DFT results

Crystal; Symmetry; Case; experiment; Theory; Remark; Result
ordered CsAuTe0.5S0.5; Pmm2, No. 25; -; -; r²SCAN; -; energy of formation -0.86 eV per atom
RbAt; Fm-3m, No. 225; -; -; r²SCAN, of the electrons alone; -; "refractive index 1.725; birefringence 0.000"
LaBiO2Se; Cmcm; -; -; r²SCAN+rVV10; -; static permittivity 30.5
Ti-Ga-Al compound TiGaAl2; I4/mmm, No. 139; -; -; GGA-PBEsol; -; resistivity at 300 K of a square wire 8 nm wide 29.0 μΩ cm
YNaSiO4; Pnma, No. 62; -; -; r²SCAN; -; net moment 0.00 μB per atom
potassium selenide (K2Se3); Cmc21, No. 36; -; -; an optimally tuned hybrid (PBE-based); -; "tuned share of exact exchange at short range 37.7 %; spread of the Wannier function that it's tuned on 4.33 Å²"
rubidium bismuth titanium oxide (RbBiTi2O6); R3, No. 146; -; -; GGA-PBEsol; -; density 6.41 g/cm³
cesium lithium bismuth oxide (Cs2LiBiO4); P21/m, No. 11; -; -; r²SCAN; -; energy of formation -1.45 eV per atom
Na3AsSe4; I-43m, No. 217; -; -; r²SCAN+rVV10; -; energy of formation -0.84 eV per atom
Tl2Ge2Se3; R-3m; -; -; r²SCAN; -; "density 7.03 g/cm³; energy above competing phases 132 meV/atom; cohesive energy 3.04 eV/atom; states at Fermi level 0.01 per eV per atom"
zirconium antimonide (Zr5Sb3); P63/mcm, No. 193; -; -; r²SCAN, from the Fermi surface; -; mean plasma frequency 2.47 eV
TiLiON; Pbcm, No. 57; no spin; -; r²SCAN; -; volume 10.8 Å³ per atom
KCaIBr2; Cmcm; -; -; r²SCAN; -; electronic permittivity by r2SCAN 3.10
CsCl-type InPd; -; -; -; r²SCAN, for the best-conducting or the mean polarisation; -; energy of the lowest plasmon for the best-conducting or the mean polarisation 11.58 eV
1T-TiBr2; -; -; -; rev-vdW-DF2; -; net moment 0.00 μB per atom
palladium bromide (PdBr2); Pnnm, No. 58; -; PdBr2 (C2/c): volume 27.39 Å³/atom (diffraction); HSE06+D3; -; volume 25.9 Å³ per atom
NiGe2Se4; P2/m, No. 10; -; -; r²SCAN+rVV10; -; volume 23.9 Å³ per atom
AgSb2Se3Cl; C2/m, No. 12; -; -; r²SCAN+rVV10; -; "density 5.57 g/cm³; energy above competing phases 36 meV/atom; cohesive energy 2.97 eV/atom"
LiAs; P21/c; -; -; HSE; -; calculated band gap 0.99 eV
ordered Zr0.5Ti1.5CF2; Pm, No. 6; -; -; r²SCAN+rVV10; -; energy of formation -2.43 eV per atom
KNbO2(OH)2; Ama2; -; -; r²SCAN; -; "density 3.75 g/cm³; cohesive energy 5.02 eV/atom"
Pb2GeBr6; P-31m, No. 162; -; -; rev-vdW-DF2; -; calculated least direct gap 2.12 eV
LiSnP; R3m; -; -; HSE; -; calculated band gap 1.12 eV
MgPt5Se; P4/mmm; -; -; r²SCAN; -; energy of formation -0.37 eV per atom
Na-Mg-Cd-In compound NaMg2CdIn2; P4/mmm, No. 123; -; -; phonons alone in r²SCAN, at 300 K; -; mean free path of electrons at 300 K in r2SCAN 12.8 nm
LuAl3C3; P63/mmc; -; -; r²SCAN+rVV10; -; "hole mass in the heaviest direction 1.03 mₑ; holes' distance to the next band at their edge 0.30 eV; electrons' least distance to the next band, among the states near their edge 0.17 eV; holes' least distance to the next band, among the states near their edge 0.21 eV; mean mass of the heavier carrier 0.36 mₑ; contrast between the electrons' and the holes' directions 16.1"
MgBaB2O5; C2, No. 5; -; -; r²SCAN+rVV10; -; static permittivity 7.4
thorium silicide (Th5Si3); P63/mcm, No. 193; -; -; r²SCAN; -; root-mean-square Fermi velocity 3.76 10⁵ m/s
enargite Cu3AsS4; -; -; -; r²SCAN+rVV10; -; mean electron mass 0.22 electron masses
Os-Au-Al compound Os2Au3Al3; P4/mmm, No. 123; -; -; r²SCAN; -; "density 14.49 g/cm³; energy above competing phases -10 meV/atom; cohesive energy 5.04 eV/atom; states at Fermi level 0.36 per eV per atom"
titanium technetium arsenide (TiTcAs2); Pmc21, No. 26; -; -; r²SCAN; -; resistivity at 300 K 111.1 μΩ cm
hexagonal HgO; P3121; -; -; r²SCAN+rVV10; without LO-TO splitting; top optical phonon 586 cm⁻¹